ordered GaAs₀.₅Sb₀.₅ (Pmm2) | PBEsol | ΔHf -0.2 eV/atom
ordered W₁.₅Mo₃.₅Ta (Immm) | PET-OMAD-S (machine-learned potential) | cell volume per atom 16 A^3/atom
K2MgGeSe4 (I-42m), +2.4% biaxial strain in the (110) plane | LDA | total energy per atom referenced to zero strain 5.521 meV per atom | mean in-plane stress (negative in compression) 1.394 GPa
InAs (P4₂/mnm) | HSE06 | calculated minimum vertical band gap 0.554 eV; vs expt.: InAs (zinc blende, F-43m): band gap 0.42 eV